At the PBEsol level, wurtzite ZnS (initially wurtzite) shows a volume of 19 Å³/atom. Experimentally, it has a volume of 19.81 Å³/atom (diffraction).

According to LDA, AuScBr$_4$ in C2/m has a volume of 26 Å³/atom.

At the MACE-MPA-0 (machine-learned potential) level, NbP in P63/mmc (started as NiAs type) shows a volume of 16 Å³/atom.

At the MACE-MPA-0 (machine-learned potential) level, rock-salt CdSe shows a volume of 24 Å³/atom. When CdSe (P63mc) is measured, the volume is 28.05 Å³/atom (diffraction).

At the PBE level, MnP-type NiSi in Pnma (+1% biaxial strain in the (001) plane) shows a volume of 12 Å³/atom. In experiments on unstrained NiSi (Pnma), the volume is 12.15 Å³/atom (diffraction).

According to MACE-MPA-0 (machine-learned potential), Mg$_2$Zn$_3$S$_5$ in R3m has a volume of 21 Å³/atom.

According to PBEsol, HfVRe in Imma has a volume of 16 Å³/atom.

According to WC, cubic Laves phase CaRh$_2$ (under an applied pressure of 7.5 GPa) has a volume of 17 Å³/atom.

At the SevenNet-0 (machine-learned potential) level, C15 TaV2 in Fd-3m (-3% biaxial strain in the (001) plane) shows a volume of 15 Å³/atom. Measurements on unstrained TaV2 (Fd-3m) find a volume of 15.29 Å³/atom (diffraction).

According to MACE-MPA-0 (machine-learned potential), Ni$_2$In$_3$ in P-3m1 has a volume of 18 Å³/atom. Experiment gives it a volume of 17.65 Å³/atom (diffraction).

At the PBEsol level, TaTiC$_2$ in P4/mmm shows a volume of 10 Å³/atom.

According to PET-MAD-S 1.6 (machine-learned potential), Ga$_4$Al$_2$P$_5$As in Cm ((001) in-plane biaxial strain of +2%) has a volume of 21 Å³/atom.